crystal; symmetry; case; method; remark; calculated band gap [eV]; measured
wurtzite GaSb; -; -; PBE0; -; 1.43; GaSb (P63mc): band gap 0.84 eV (nanostructure, monochromated valence EELS onset)
cubic PbTiO3; -; starting symmetry: Pmmm; vdW-DF-C09; -; 1.64; -
gallium oxide Ga2O3; Ia-3, No. 206; at 5 GPa; PBE0@PBE; -; 4.73; Ga2O3 (β, C2/m) at ambient pressure: band gap 4.6 eV
ZrGeSiO6; P2, No. 3; in the TiGeSiO6 lattice; HSE06; -; 6.55; -
hcp Ru; P63/mmc; -; MS2; -; 0.00; band gap 0 eV (hexagonal, a metal, no gap)
intermetallic WNbIrPt; Pmm2, No. 25; -; PW91; -; 0.00; -
HfTa2Ge6; C222; -; PBEsol; -; 0.00; -
anatase-type ZrO2; -; uniaxial strain ε = -0.75% along [001]; GW (G₀W₀@PBEsol); -; 5.70; unstrained ZrO2 (phase not stated): band gap 5.8 eV
magnesium osmium hydride Mg2OsH6; Fm-3m, No. 225; (111) in-plane biaxial strain of +3%, no out-of-plane cell relaxation; HSE06@PBE; -; 4.52; -
Nb2SSe3; -; 2D sheet; PBE; -; 0.00; -
barium strontium zirconium oxide BaSrZr2O6; Amm2, No. 38; uniaxial strain ε = +1.5% along [010]; PBE0@PBE; -; 5.79; -
InAlPAs; P3m1, No. 156; -; PBE+D3; -; 0.84; -
PdNiGe2; Pmn21; +2% uniaxial strain along [001], other dimensions held; PBEsol; -; 0.00; -
tantalum niobium bromide Ta3Nb3Br16; Cm, No. 8; under biaxial strain of +1% in the (001) plane; HSE06; doubtful: the step to a band edge, which was taken from another method's bands, may not hold here; 0.17; -
potassium zinc hydride K3ZnH5; I4/mcm, No. 140; under biaxial strain of +0.75% in the (001) plane; HSE06@PBE; -; 4.80; -
tin carbide SnC; P63/mmc, No. 194; -; r²SCAN; -; 0.18; -